compound & space group & case & method & remark & calculated band gap [eV] & measured \\
\hline
NiCuAl & I4mm & (100) surface, 5.8 Å film & LDA & - & 0.00 & - \\
FeVS$_{2}$Te$_{2}$ & Cm & two-dimensional (2D) nanosheet, 2 layers & vdW-DF-C09 & - & 0.00 & - \\
Al2BP3 & I-4m2 & - & PBE+D3 & - & 0.88 & - \\
Ga$_{2}$B$_{2}$N$_{2}$SbAs & Pm & - & LDA & - & 0.00 & - \\
titania & Pnma & - & LDA & - & 3.08 & TiO2 (TiO2(B)): band gap = 3.0 eV (n-type) \\
Al$_{3}$NSb$_{2}$ & P3m1 & - & revPBE+D3(BJ) & - & 0.00 & - \\
GeO2 & - & (0001) film, about 10 Å thick, with S for the outermost O & GGA-PBEsol & - & 1.11 & - \\
chalcopyrite cadmium germanium diarsenide & - & - & HSE & - & 0.46 & band gap = 0.53 eV \\
YLuV$_{2}$O$_{8}$ & I$\bar{4}$m2 & - & GGA-PBE & - & 2.85 & - \\
BaSrGa$_{3}$Al & P3m1 & - & LDA & - & 0.00 & - \\
(101) strontium iron arsenide surface & I4/mmm & 11.1 Å film & GGA-PBEsol & - & 0.00 & - \\
(001) tungsten digermanide surface & I4/mmm & 12.4 Å film & GGA-PBEsol & - & 0.00 & - \\
(11$\bar{2}$0) In$_{3}$NPAs surface & P3m1 & 4.0 Å film & GGA-PBE & - & 1.60 & - \\
(100) ordered In$_{0.6}$Ga$_{0.4}$P surface & I$\bar{4}$m2 & 8.2 Å film & PBE+D3 & - & 1.30 & - \\
(11$\bar{2}$0) rhombohedral lanthanum gallium oxide surface & R$\bar{3}$c & 8.4 Å film & RPBE & - & 2.68 & bulk LaGaO3 (Pnma): band gap = 4.4 eV \\
Bi$_{3}$SbO$_{2}$S$_{4}$ & - & two-dimensional (2D) nanosheet & PBEsol+D3(BJ) & - & 1.86 & - \\
(11$\bar{2}$0) ordered Sc$_{0.5}$Al$_{0.5}$N surface & P3m1 & 10.0 Å film & GGA-PBEsol & - & 2.23 & - \\
clinopyroxene MgGeO3 & C2/c & (001) surface, 7.7 Å film & PBE+D3(BJ) & doubtful: the cells may differ in a second way, such as a distortion that only some of them made, so their differences needn't come from the stated change & 1.70 & bulk MgGeO3 (Pbca): optical gap = 5.68 eV (polycrystal, 295 K, diffuse reflectance) \\
(110) tetragonal zinc difluoride surface & - & 13.3 Å film & HSE06@PBE & - & 5.53 & bulk ZnF2 (P42/mnm): band gap = 7.0 eV \\
Ta2NbGe4Si2 & C222 & (001) surface, 13.4 Å film & GGA-PBEsol & - & 0.00 & - \\
(110) lead dichloride surface & Fm$\bar{3}$m & 12.2 Å film & HSE & - & 4.26 & PbCl2 (Pnma): band gap = 4.86 eV (probably a direct gap, at an unstated temperature, from optical spectra, on microcrystals embedded in NaCl) \\
(100) BaCu$_{2}$S$_{2}$ surface & I4/mmm & 7.7 Å film & GGA-PBEsol & - & 0.44 & bulk BaCu2S2 (α, Pnma): band gap = 2.3 eV \\
zinc-blende ZnS & F-43m & (110) surface, 3.8 Å film & GLLB-SC & - & 4.99 & bulk ZnS (zincblende, F-43m): band gap = 3.8 eV (direct) \\
ZnGeAsP & I212121 & - & BLYP & - & 0.00 & - \\
Li4OI2 & I4/mmm & sheet, 3 layers & HSE06@PBE & - & 5.44 & - \\
SnSi$_{2}$O$_{6}$ & C2 & - & GGA-PBE & - & 3.24 & - \\
α-mercury(II) iodide & - & - & HSE06@PBE & - & 2.06 & band gap = 2.13 eV (tetragonal, 298 K) \\
(010) NbMn surface & Cmmm & 13.4 Å film & LDA & - & 0.00 & - \\
WMoS$_{3}$Te & Pmn2$_{1}$ & two-dimensional (2D) nanosheet, 2 layers & vdW-DF2 & - & 0.60 & - \\
K$_{2}$Sn$_{2}$O$_{3}$ & R$\bar{3}$m & - & HSE06@PBE & - & 1.49 & - \\
Ga$_{3}$PAs$_{2}$ & Imm2 & - & HSE06@PBE & - & 1.71 & - \\
(11$\bar{2}$0) AlBN$_{2}$ surface & P3m1 & 5.7 Å film & PBE0@PBE & - & 4.34 & - \\